compound & space group & case & method & relative weight of the four-phonon channel in the scattering of phonons that carry heat, from MLIP-based Boltzmann transport at 300 K [%] & phonon mean-free-path at a normalised accumulated thermal conductivity of 0.5 at 300 K (Peierls–Boltzmann equation, ML interatomic potential) [nm] & lattice thermal conductivity along the a axis at 300 K from the Boltzmann transport equation with a machine learning interatomic potential [W m-1 K-1] & κph,b (300 K, MLIP + BTE) [W m-1 K-1] & c-axis lattice thermal conductivity at 300 K from the Boltzmann transport equation with a machine-learned potential [W m-1 K-1] & experiment \\
\hline
cadmium(II) telluride & F-43m & temperature: 300 & Boltzmann equation in PET-MAD, on a structure that the potential relaxed and DFT didn't & 33.7 & 181.2 & 5.75 & 5.75 & 5.75 & thermal conductivity 0.06 W/(cm K) (300 K), thermal conductivity 7.5 W/(m K) (300 K) \\